DFT results

DFT (r2SCAN) predicts that Cd4ZnSTe4 (R3m, No. 160) (-1.5% biaxial (11-20) strain at constant perpendicular cell length) (remark: without LO-TO splitting) has a maximum zone-center phonon frequency (no LO-TO splitting) of 280 1/cm.
DFT (r2SCAN) predicts that NbAs (I41md) (-1.2% biaxial strain in the (100) plane) (remark: without LO-TO splitting) has a maximum zone-center phonon frequency (no LO-TO splitting) of 272 1/cm. Measurements on unstrained NbAs (non-centrosymmetric body-centred tetragonal (NbAs type), I41md) find a highest zone-centre phonon of 268.2 cm⁻¹ (single crystal, 300 K, polarized micro-Raman).
DFT (r2SCAN) predicts that InAl2SbAs2 (P3m1, No. 156) (remark: without LO-TO splitting) has a maximum zone-center phonon frequency (no LO-TO splitting) of 368 1/cm.
DFT (LDA) predicts that tetradymite Bi2Te2S (under uniaxial strain of -3% in the [11-20] direction) (remark: without LO-TO splitting) has a maximum zone-center phonon frequency (no LO-TO splitting) of 202 1/cm.
SevenNet-l3i5 (machine-learned potential) gives SnPbZn2SeTe3 (Pm, No. 6) (remark: without LO-TO splitting) a maximum zone-center phonon frequency (no LO-TO splitting) of 180 1/cm.
MACE-MPA-0 (machine-learned potential) gives Rb2In2PbSn (P4mm, No. 99) (strained +3.6% in shear between [001] and [110]) (remark: without LO-TO splitting) a maximum zone-center phonon frequency (no LO-TO splitting) of 109 1/cm.
DFT (r2SCAN) predicts that V2Mn3Al (Cmmm, No. 65) (under uniaxial strain of +0.8% in the [100] direction) (remark: doubtful; without LO-TO splitting) has a maximum zone-center phonon frequency (no LO-TO splitting) of 354 1/cm.
MACE-MPA-0+D3(BJ) (machine-learned potential) predicts that Ca3BAsO3 (P63/mmc, No. 194) (remark: without LO-TO splitting) has a maximum zone-center phonon frequency (no LO-TO splitting) of 1276 1/cm.
PET-OMAD-S (machine-learned potential) predicts that Y2AsSe (Pmmn, No. 59) (remark: without LO-TO splitting) has a maximum zone-center phonon frequency (no LO-TO splitting) of 216 1/cm.
DFT (r2SCAN) gives TaNiSi (F-43m, No. 216) (under biaxial strain of +2% in the (001) plane) (remark: without LO-TO splitting) a maximum zone-center phonon frequency (no LO-TO splitting) of 318 1/cm.
DFT (r2SCAN) predicts that Lu2O2Te (P-3m1, No. 164) (+1% biaxial (10-10) strain at constant perpendicular cell length) (remark: without LO-TO splitting) has a maximum zone-center phonon frequency (no LO-TO splitting) of 471 1/cm.
DFT (PBEsol) gives Co4Ti3Fe (Im-3m, No. 229) (remark: without LO-TO splitting) a maximum zone-center phonon frequency (no LO-TO splitting) of 314 1/cm.
DFT (PBEsol) gives K2InBiCl6 (R3) (+1.12% shear strain between [11-20] and [0001]) (remark: without LO-TO splitting) a maximum zone-center phonon frequency (no LO-TO splitting) of 237 1/cm.
DFT (PBEsol) gives In2Ge (C2/m, No. 12) (remark: without LO-TO splitting) a maximum zone-center phonon frequency (no LO-TO splitting) of 160 1/cm.
PET-MAD-S 1.6 (machine-learned potential) gives NbRu5Al4 (P4/mmm, No. 123) (remark: without LO-TO splitting) a maximum zone-center phonon frequency (no LO-TO splitting) of 380 1/cm.
GFN1-xTB (tight binding) predicts that B4P2AsSb (P3m1) (remark: without LO-TO splitting) has a maximum zone-center phonon frequency (no LO-TO splitting) of 778 1/cm.
PET-MAD-S 1.6 (machine-learned potential) gives CuSiP2 (I-42d, No. 122) (remark: without LO-TO splitting) a maximum zone-center phonon frequency (no LO-TO splitting) of 446 1/cm.
DFT (r2SCAN) predicts that MgSnSiO5 (Cc, No. 9) (remark: without LO-TO splitting) has a maximum zone-center phonon frequency (no LO-TO splitting) of 986 1/cm.
DFT (PBEsol) predicts that CuHg2InSe4 (I-4, No. 82) (remark: without LO-TO splitting) has a maximum zone-center phonon frequency (no LO-TO splitting) of 209 1/cm.
MACE-MPA-0 (machine-learned potential) gives Zn2SSe (P-4m2) (at 3 GPa) (remark: without LO-TO splitting) a maximum zone-center phonon frequency (no LO-TO splitting) of 316 1/cm.
DFT (r2SCAN) gives Lu3AlC (Pm-3m, No. 221) (with the lattice vectors of Y3AlC) (remark: without LO-TO splitting) a maximum zone-center phonon frequency (no LO-TO splitting) of 354 1/cm.
PET-OMat-S (machine-learned potential) gives MgHgSe2 (I-42d, No. 122) (under uniaxial strain of +2% in the [001] direction) (remark: without LO-TO splitting) a maximum zone-center phonon frequency (no LO-TO splitting) of 273 1/cm.
SevenNet-0 (machine-learned potential) gives BaSr3O4 (Pm-3m, No. 221) (+2% biaxial (001) strain at constant perpendicular cell length) (remark: without LO-TO splitting) a maximum zone-center phonon frequency (no LO-TO splitting) of 272 1/cm.
MACE-MPA-0 (machine-learned potential) predicts that BaCu4As2 (Cmmm, No. 65) (remark: without LO-TO splitting) has a maximum zone-center phonon frequency (no LO-TO splitting) of 212 1/cm.